Simulation summary

Crystal; Symmetry; Case; Method; Result; experiment
NbZrV2Si4; Pmm2; at 12 GPa; WC; density of states within about 0.2 eV of the Fermi level 0.669 states/eV per atom; -
Rb3YF6; I4/mmm; -; PBEsol; volume 23.3 Å³ per atom; volume = 20.16 Å³/atom (diffraction)